Calculated properties

Calculations on KO6PbTa2 (Fm-3m, #225) with r²SCAN yield a volume of 13 Å³ per atom.

Calculations on F6HPd (C2/m, #12) (biaxial ε_∥ = -1.5%, (001) plane) with optB88-vdW yield a volume of 11 Å³ per atom.

Calculations on AgCo4Nb2W (Pmmm, #47) with GGA-PBEsol yield a volume of 13 Å³ per atom.

As measured, LaNi2 (Fd-3m) has a volume of 16.56 Å³/atom (diffraction). Calculations on C15 LaNi2 with HSEsol yield a volume of 16 Å³ per atom.